DFT results

Task: estimate the r2SCAN meta-GGA result for Mg3Sc4Ta [No. 123].
Answer: calculated Eg 0.00 eV

Q: What does HSE06 hybrid DFT give for ZnC4H4Se4 [No. 5]?
A: The calculated Eg is 2.62 eV.

Task: estimate the GGA-PBEsol result for Lu2NbSe8Ta [No. 3].
Answer: calculated Eg 0.25 eV

Q: What does HSE06 hybrid DFT give for LiBeAs [P63/mmc]?
A: The calculated Eg is 0.00 eV.

When LaAg (Pm-3m) is measured, the band gap is 0 eV (a metal, no gap).
Task: estimate the AM05 result for LaAg [Cmcm].
Answer: calculated Eg 0.00 eV

Task: estimate the HSEsol result for Ni2PtSi4 [No. 166] (at 6 GPa).
Answer: calculated Eg 0.00 eV

Q: What does M06-SX give for Br2ClHK4 [No. 10] (+2.25% biaxial strain in the (001) plane)?
A: The calculated Eg is 4.91 eV.

Q: What does DD-r²SCANH give for AgO2Rb [No. 63]?
A: The calculated Eg is 3.84 eV.

Q: What does HSE06 hybrid DFT give for Ga5InN6 [No. 156]?
A: The calculated Eg is 2.04 eV.

Q: What does HSE06 hybrid DFT give for AlLa3Li3Mg2Y3 [No. 44]?
A: The calculated Eg is 0.00 eV.

Experiment gives Mg0.2Zn0.8O (wurtzite, P63mc) a band gap of 3.58 eV (film, 300 K, UV-Vis transmittance and reflectance).
Q: What does rMS-RPBEl give for MgZn4O5 [I4/mmm] (+1.5% biaxial strain in the (100) plane, other dimensions held)?
A: The calculated Eg is 1.23 eV.

Task: estimate the optB86b-vdW result for Ag2GeHgS4 [No. 121] (-1% biaxial strain in the (001) plane).
Answer: calculated Eg 0.24 eV

Q: What does evGW@r²SCAN give for AgCu2PS4 [No. 31] (+1.6% uniaxial strain along [010])?
A: The calculated Eg is 2.24 eV.

Q: What does HISS give for CoCuTiW [No. 47] (+1% uniaxial strain along [001])?
A: The calculated Eg is 0.00 eV.

Q: What does AM05 give for CoIrSi2Y [No. 119] (on the lattice of CaIrCoSi2)?
A: The calculated Eg is 0.00 eV.

Q: What does HSE06 hybrid DFT give for ordered Hg0.5Zn0.5Te [No. 115] (-1.5% biaxial strain in the (001) plane)?
A: The calculated Eg is 0.90 eV.

Q: What does HSE06 hybrid DFT give for CsF6GaSn [No. 1] (-3.6% uniaxial strain along [001]) (remark: doubtful: this method may have relaxed the cell to another structure than the given one)?
A: The calculated Eg is 5.59 eV.

Task: estimate the GGA-PBEsol result for ordered Hg0.4Zn0.6S [No. 160].
Answer: calculated Eg 0.52 eV

Task: estimate the GGA-PBEsol result for CsF6Rb2Rh [No. 225].
Answer: calculated Eg 2.21 eV

Q: What does AM05 give for S2SeTe2Zn5 [No. 160] (+1.5% uniaxial strain along [1-100], other dimensions held)?
A: The calculated Eg is 0.44 eV.

Q: What does HISS give for Li2CuAsS4 [I-42m]?
A: The calculated Eg is 2.88 eV.

Q: What does PBEsol+SOC give for CaMn2Bi2 [I4/mmm] (at 0.5 GPa)?
A: The calculated Eg is 0.00 eV.

Task: estimate the r²SCAN+SOC result for Ti2MoAu [Fm-3m].
Answer: calculated Eg 0.00 eV

Q: What does HSEsol give for FeGa2N3Zr6 [No. 12]?
A: The calculated Eg is 0.00 eV.

Q: What does HISS give for ordered Si0.5Sn0.5 [No. 156] (+1.2% biaxial strain in the (10-10) plane)?
A: The calculated Eg is 0.00 eV.

Task: estimate the r²SCANh result for CaMg3Si2 [No. 224].
Answer: calculated Eg 0.88 eV

Q: What does mBJ give for Au2GeSe2Te2Zn [No. 1]?
A: The calculated Eg is 1.35 eV.

Task: estimate the HSE06 hybrid DFT result for inverse spinel Mg2O4Sn [No. 74].
Answer: calculated Eg 4.48 eV

Task: estimate the DD-r²SCANH result for Cd3Mg2Se6Zn [No. 115].
Answer: calculated Eg 2.76 eV

Task: estimate the HSE06 hybrid DFT result for TlPd5As [P4/mmm] (on the lattice of CdPd5As).
Answer: calculated Eg 0.00 eV

Task: estimate the rSCAN result for CaSnTe2 [No. 166] (on the lattice of SrSnTe2).
Answer: calculated Eg 1.39 eV

Q: What does HISS give for In3AlP3As [R3m] (on the lattice of In3AlP3Sb)?
A: The calculated Eg is 1.66 eV.